Simulation summary

At the RPBE level, Hf2SrBaO6 (P4/mmm) shows a cell volume per atom of 14.9 A^3/atom.

At the PBEsol level, bcc gold shows a cell volume per atom of 17.0 A^3/atom. In the lab, Au (Fm-3m) shows a volume of 16.96 Å³/atom (diffraction).